Calculated properties

DFT-PBEsol predicts that LiBGeO4 (I-4, No. 82) ((110)-plane biaxial strain: -0.5%) has a static dielectric constant of 6.5. As measured, unstrained LiBGeO4 (I-4) has a static permittivity of 6.28 (polycrystal, 97% dense, Hakki-Coleman microwave resonator).